DFT results

At the PBEsol level, a slab model of the (010) surface of Mg<sub>5</sub>CdS<sub>6</sub> (magnesium cadmium sulfide) (~11 Å thick ({110} of the parent cubic lattice), outermost S replaced by Te) shows a mean NN distance of 2.573 Å, a height difference Δz between the highest and lowest atoms of 10.46 Å and a substituent–host NN distance in the slab of 2.774 Å.
At the PBEsol+SOC level, the (110) surface of PuBi (space group Fm-3m) (6.7 Å film) (remark: not the ground state) shows a net spin moment of 2.47 μB per atom.
Experiment gives undoped CuInS2 (chalcopyrite, I-42d) a band gap of 1.5 eV. According to HSE12s, Sb substituting for Cu in chalcopyrite CuInS2 (space group I-42d) (1 in 8) has a theoretical largest energy gap near the Fermi level of 1.029 eV and a theoretical energy gap between occupied and unoccupied states of 1.029 eV.
At the PBEsol level, Rb2PdBr4Cl2 (space group I4/mmm) shows an elastic stiffness coefficient c<sub>33</sub> of 21.58 GPa, an elastic stiffness coefficient c<sub>44</sub> of 8.86 GPa, a Poisson's ratio ν<sub>H</sub> in the Hill approximation of 0.283, a polycrystalline longitudinal sound velocity of 2.384 km s⁻¹, a v<sub>t</sub> (polycrystal) of 1.311 km s⁻¹ and an elastic Debye temperature θ<sub>D</sub> of 141.3 K.
At the HSE06 level, the (100) surface of Lu2Te3 (space group Fddd) (8.4 Å film) shows an E<sub>vac</sub> − E<sub>VBM</sub> of 5.46 eV.
According to HSE06, a (100)-oriented surface of orthorhombic intermetallic TaIr<sub>5</sub> (space group Cmmm) (t<sub>film</sub> = 5.8 Å) has an average DOS within approximately ±0.2 eV of the Fermi level of 0.752 states/eV per atom.
According to r2SCAN, a Sn dopant on an Al site (Sn<sub>Al</sub>) (site 3 of 3) in monoclinic In<sub>3</sub>Al<sub>3</sub>P<sub>5</sub>Sb (space group Pm) (substituted fraction x = 1/6) has a unit cell dimension a of 5.775 Å, a cell parameter along the b axis of 4.152 Å, a length of lattice vector c of 12.42 Å, an average distance from the impurity site to the 4 nearest atoms of 2.611 Å and a volumetric strain based on volume per atom of 2.607 %.
According to PBEsol, a (11-20)-oriented surface of rhombohedral NaLuSe<sub>2</sub> (sodium lutetium selenide) (space group R-3m) (t<sub>film</sub> = 10.0 Å) has a surface energy σ of 0.81 J/m^2.
At the r2SCAN+D3(BJ)-ATM level, a (010)-oriented surface of monoclinic VAlO<sub>3</sub> (vanadium aluminum oxide) (space group P2<sub>1</sub>/m) (t<sub>film</sub> = 12.2 Å) (remark: not the ground state) shows a highest spin magnetic moment among all atomic sites of 1.662 μ_B.
According to r2SCAN+rVV10, the (110) surface of Ra2PbTeO6 (space group Fm-3m) (6.2 Å film) has a theoretical smallest direct gap of 2.954 eV.
According to HSE06, the (001) surface of LiAlSi2O6 (space group C2/c) (7.4 Å film) has an EA of 2.43 eV.
Measurements on NiTiO3 (R-3) find an ordered moment of 2.25 μB (for Ni). According to HSE06, ilmenite-type nickel titanium oxide (remark: not the ground state) has a theoretical largest energy gap near the Fermi level of 3.809 eV, a theoretical energy gap between occupied and unoccupied states of 3.809 eV and a highest spin magnetic moment among all atomic sites of 1.721 μ_B.
According to PBEsol, a W dopant on a Ti site (W<sub>Ti</sub>) in rhombohedral Zr<sub>5</sub>Ti<sub>2</sub>N<sub>7</sub> (zirconium titanium nitride) (space group R-3m) (16.7% W-doped) has an average DOS within approximately ±0.4 eV of the Fermi level of 0.358 states/eV per atom.
At the r2SCAN level, a Ba dopant on an Y site (Ba<sub>Y</sub>) (site 2 of 2) in rhombohedral CaY<sub>2</sub>ZrO<sub>6</sub> (calcium yttrium zirconium oxide) (space group R3) (substituted fraction x = 1/8) shows a unit cell dimension a of 5.746 Å, a length of lattice vector c of 15.05 Å, an average distance from the impurity site to the 6 nearest atoms of 2.613 Å and a volumetric strain based on volume per atom of 2.028 %.
In the lab, bulk Cd0.2Hg0.8Te (alloy, F-43m) shows a band gap of 0.16 eV (298 K, optical absorption). According to HSE06, a (100)-oriented surface of orthorhombic ordered Cd<sub>0.2</sub>Hg<sub>0.8</sub>Te (space group Imm2) (t<sub>film</sub> = 6.9 Å) (remark: doubtful: the cells may differ in a second way, such as a distortion that only some of them made, so their differences needn't come from the stated change) has a theoretical smallest direct gap of 1.528 eV.
At the PBEsol level, a neutral missing Zn atom (V<sub>Zn</sub>) (next to 2 Au, 8 Ni and 2 Zn) in monoclinic intermetallic Ni<sub>6</sub>AuZn<sub>5</sub> (space group P2/m) (24 atoms/cell) shows an average DOS within approximately ±0.4 eV of the Fermi level of 0.636 states/eV per atom.
At the HSE06 level, a Zn dopant on a Ni site (Zn<sub>Ni</sub>) in Heusler ScNi<sub>2</sub>Al (substituted fraction x = 1/16) shows a ΔE<sub>sub</sub> of 0.63 eV.
At the PET-MAD-S 1.6 (machine-learned potential) level, Zr2ZnN (space group Cmcm) shows a lowest optical phonon frequency at Γ (imaginary shown as negative) of 103.2 cm-1.
At the optB88-vdW level, a slab model of the (001) surface of MgAs<sub>2</sub> (magnesium arsenide) (~8 Å thick, outermost As replaced by Bi) shows an EA of 3.33 eV.
According to HSE06+D3, a freestanding sheet of tetragonal H<sub>4</sub>NI (space group P4/nmm) (2 ML) has an E<sub>vac</sub> − E<sub>VBM</sub> of 7.36 eV.
At the r2SCAN level, a neutral Si-on-Ge antisite in Pt5NiGeSi2 (space group C2) (36-atom cell) shows a mean radial displacement of the defect's first coordination shell (positive outward) of -0.053 Å and a largest host-atom relaxation distance of 0.065 Å.
At the MACE-MPA-0 (machine-learned potential) level, a neutral Ni vacancy (site 1 of 4) in Ca3Ni8In (space group R3m) (36-atom cell, from the pure elements) shows a formation energy E<sub>f</sub> of 1.15 eV.
At the r2SCAN level, cubic intermetallic ZrIrPdAl (space group F-43m) shows an average DOS within approximately ±0.2 eV of the Fermi level of 0.529 states/eV per atom and an average electron speed at the Fermi level of 4.912 10⁵ m/s.
At the r2SCAN+D3(BJ) level, rhombohedral PtSe (platinum selenide) (space group R-3m) shows an atomic volume of 19.6 Å3/atom.
According to HSE06, a Pt dopant on a Pd site (Pt<sub>Pd</sub>) (next to 6 Ag, 4 Pd and 2 Sn) in monoclinic intermetallic Pd<sub>3</sub>Ag<sub>2</sub>Sn (space group P2/m) (substituted fraction x = 1/12) has a ΔE<sub>sub</sub> of 0.25 eV.
At the PBEsol level, a (100)-oriented surface of monoclinic Y<sub>2</sub>Mo<sub>2</sub>Ge<sub>2</sub>C (space group C2/m) (t<sub>film</sub> = 4.6 Å) shows a work function Φ of 3.68 eV.
According to GAM, the (100) surface of In2MnTeO8 (space group Cmmm) (9.9 Å film) has a highest spin magnetic moment among all atomic sites of 3.104 μ_B.
At the MACE-MPA-0 (machine-learned potential) level, a Pt dopant on a Ge site (Pt<sub>Ge</sub>) in rutile germanium oxide (substituted fraction x = 1/8) shows a ΔE<sub>sub</sub> of 3.89 eV.
At the r2SCAN+D3(BJ)-ATM level, a sheet of SrHI (space group P4/nmm) (1 layer) shows an EA of 2.33 eV.
At the rVV10 level, a Cl dopant on a S site (Cl<sub>S</sub>) (site 1 of 2) in rhombohedral chromium disulfide (space group R3m) (substituted fraction x = 1/32) shows a ΔE<sub>sub</sub> of 0.41 eV.
At the N12 level, a Cl dopant on a Se site (Cl<sub>Se</sub>) (site 1 of 5) in monoclinic ordered CdSe<sub>0.625</sub>Te<sub>0.375</sub> (space group Pm) (substituted fraction x = 1/10) (remark: doubtful: it includes the strain energy of another functional's geometry) shows a ΔE<sub>sub</sub> of 0.47 eV.
At the PBEsol+DMFT level, the (11-20) surface of CuZnOS (space group P3m1) (8.3 Å film) shows a largest lasting magnetic moment of any d shell in the paramagnetic regime of 0.079 μ_B, a largest instantaneous d-shell magnetic moment of 0.577 μ_B and a quasiparticle mass enhancement factor m*/m<sub>b</sub> of 1.065.